Computed values

Cu3HgTe2 [C2/m] was studied in r²SCAN+rVV10, where its ΔEf equals -0.03 eV per atom.
Within r2SCAN, YZr3Al8 [R3m] is found to have a modulus of rigidity of 93 GPa and a modulus of elasticity in tension of 219 GPa.
BaCu2As2 [I4/mmm] was studied in r2SCAN, where its r2SCAN plasma frequency equals 4.31 eV, its line resistivity at 8 nm linewidth and 300 K (square cross-section, r2SCAN) equals 52.7 μΩ·cm, its phonon contribution to the resistivity at 77 K (Ziman formula, r2SCAN meta-GGA) equals 10.88 μΩ·cm, its Drude relaxation time at 300 K (r2SCAN) equals 5.3 fs, its phonon-limited (1/ρ)(dρ/dT) at T = 300 K from r2SCAN equals 0.343 % per K and its ρ_max/ρ_min over crystal directions in r2SCAN equals 2.22.
Within r2SCAN, Sr6YSc(BO3)6 [R-3] is found to have a theoretical density of 4.19 g/cm³, an energy above the convex hull of competing phases of -9 meV atom⁻¹ and an E_coh per atom of 6.54 eV per atom.
Within harmonic phonons in HSE06 (as a correction to r²SCAN's, with PBEsol+U's Born charges), Ca2MnTiO6 [P21/c] is found to have a HSE06 mean phonon frequency ⟨ω⟩ of 364 cm-1, a HSE06 zero-point energy of 67.7 meV atom⁻¹, a wavenumber of the softest cell-doubling phonon with the HSE06 hybrid functional (negative when imaginary) of 104 cm-1, a highest phonon wavenumber from the HSE06 hybrid functional of 831 cm-1, a HSE06 rms displacement of O along one axis at 0 K of 0.0548 Å and a HSE06 mean force constant of O of 203 N/m.
Within r2SCAN, ilmenite-type MnGeO3 [R-3] is found to have a maximum on-site magnetic moment of 4.10 μB, a saturation magnetic polarisation Js of 0.00 T and an energy of the lowest non-ferromagnetic order relative to the ferromagnetic state of -59 meV per magnetic atom. Experiment gives it an ordered moment of 4.6 μB (for Mn, 4.2 K, time-of-flight neutron powder diffraction).
BaBiSb [P21/m] was studied in r2SCAN, where its atomic volume equals 37.3 Å3/atom.
Within strained cells' levels (r²SCAN, without spin-orbit coupling), ordered Mg0.25Zn0.75Se [I-42m] is found to have a CBM deformation potential E_def of 5.5 eV.
Rb2PdP2(100) surface [Cmcm] was studied in r2SCAN (remark: perhaps lowered by a distortion), where its surface energy per unit area equals 0.37 J m-2.
Within HSE06, cassiterite (SnO2) (temperature: 300) is found to have a c-axis κl at T = 300 K obtained by solving the BTE at the HSE06 level of 61.23 W/m·K. When it is measured, the thermal conductivity is 51.4 W/(m K) (tetragonal, single crystal, along c, 298 K, laser flash).
MnNi3Ge2 [P21/m] was studied in r2SCAN, where its atomic volume equals 12.6 Å3/atom.
Within anisotropic Eliashberg theory in r²SCAN, DyCu4Zn2 [I4/mmm] is found to have an anisotropic Eliashberg Tc (r2SCAN) of 0.3 K.